Computed values

With r²SCAN+rVV10, we obtain for Mn3O6W in R-3 (remark: not the ground state) a volume of 11.7 Å³/atom. When it is measured, the volume is 11.96 Å³/atom (diffraction).